Computed values

At the HSE06+D3(BJ) level, TiSTe (P-6m2, #187) (P = 4.5 GPa) shows a theoretical E_gap of 0.0 eV. According to r²SCAN, ScAlN2 (P4/mmm) (+2.4% biaxial strain in the (001) plane) has a theoretical E_gap of 1.2 eV. According to HSE06, TiSiC2 (R3m, #160) (+0.5% uniaxial deformation along [0001]) has a theoretical E_gap of 2.1 eV. At the HISS level, Ti2Rh (I4/mmm, #139) (-3.6% (001) biaxial strain, out-of-plane dimension fixed) shows a theoretical E_gap of 0.0 eV. As measured, unstrained Ti2Rh (phase not stated) has a band gap of 0 eV (a metal, no gap). According to HSEsol, Zr3FeZn2 (P4/mmm) has a theoretical E_gap of 0.0 eV. According to HSE06, FeZn3Te4 (P-42m, #111) (remark: doubtful) has a theoretical E_gap of 2.0 eV. According to mTASK, CsSrTlCl6 (P312, #149) has a theoretical E_gap of 3.7 eV. At the HSE06 level, ordered Sn0.5Ge1.5C (Cm, #8) (P = 8 GPa) shows a theoretical E_gap of 0.0 eV. At the RS-DDH level, Ba2PtSe (P4/mmm) shows a theoretical E_gap of 1.9 eV. At the HISS+SOC level, Ga5Al3TeSe7 (P3m1, #156) ((0001) in-plane biaxial strain of -0.75%) shows a theoretical E_gap of 0.9 eV. According to mBEEF, Sr4PbTe5 (I4/m, #87) has a theoretical E_gap of 2.0 eV. At the r2SCAN+D3(BJ) level, ZrSSe (P3m1, #156) shows a theoretical E_gap of 0.9 eV. In the lab, ZrSSe (alloy, P-3m1) shows a band gap of 1.32 eV (optical absorption). At the evGW0@r2SCAN level, Li2LaAlO4 (I-42m, #121) shows a theoretical E_gap of 7.5 eV. According to r2SCANh, beta-cristobalite silicon(IV) oxide (I-42d, #122) ([110]–[001] shear strain: +3.6%) has a theoretical E_gap of 7.4 eV. Experiment gives unstrained SiO2 (amorphous, fused silica) a band gap of 8.9 eV. According to HSE06, Pb5S2Se2Te (R3m, #160) has a theoretical E_gap of 0.8 eV. According to PBEsol, CuSnF6 (P-1, #2) (-4.5% strain along [010], no Poisson relaxation) (remark: doubtful: the gap is so narrow that the bands may be crossed or inverted) has a theoretical E_gap of 0.1 eV. At the HSE06 level, K2CaI4 (C2/m, #12) shows a theoretical E_gap of 4.5 eV. At the optB88-vdW level, CsZnAs (P4/nmm, #129) shows a theoretical E_gap of 0.0 eV. At the BLYP level, IrPdO4 (Cmmm, #65) ((001) in-plane biaxial strain of +1.5%) shows a theoretical E_gap of 0.0 eV. According to WC, HfAg2In (F-43m) has a theoretical E_gap of 0.0 eV. At the PBEsol level, Cs2CdSnBr6 (Fm-3m) (on the lattice of Cs2CdSnCl6) shows a theoretical E_gap of 0.7 eV. According to LC-ωPBE, Sb2GeO5 (Cmc21, #36) has a theoretical E_gap of 8.7 eV. According to r2SCAN+rVV10, GeS (germanium(II) sulfide) (P21/m, #11) has a theoretical E_gap of 0.6 eV. In the lab, GeS (orthorhombic layered alpha-GeS, Pnma) shows a band gap of 1.69 eV (0 K, optical absorption). According to HSE03, La4CuZn (P4/mmm, #123) has a theoretical E_gap of 0.0 eV. At the HSE06 level, MgHgSeTe (R3m, #160) shows a theoretical E_gap of 1.0 eV. At the PBEsol+D3(BJ) level, Li2SiS3 (Imm2) shows a theoretical E_gap of 1.5 eV. At the PBEsol level, CsCl-type LaAg (Pm-3m, #221) shows a theoretical E_gap of 0.0 eV. When it is measured, the band gap is 0 eV (a metal, no gap). At the HSE06 level, anti-NiAs-type niobium(III) nitride (-1.5% uniaxial deformation along [1-100]) shows a theoretical E_gap of 0.0 eV. Experiment gives unstrained NbN (δ, cubic, Fm-3m) a band gap of 0 eV (a metal, no gap). At the HSE06 level, CaY2SnN (P4/mmm, #123) shows a theoretical E_gap of 0.0 eV. At the LDA level, TiRuW2N4 (Pmm2, #25) (lattice fixed to that of TiNbW2N4) shows a theoretical E_gap of 0.0 eV. At the PBEsol level, GeSi5 (I-4m2, #119) (-1.6% uniaxial deformation along [001]) shows a theoretical E_gap of 0.2 eV. According to HSE06, HgZn2Te3 (P3m1, #156) ([1-100]–[11-20] shear strain: +1.2%) has a theoretical E_gap of 1.0 eV.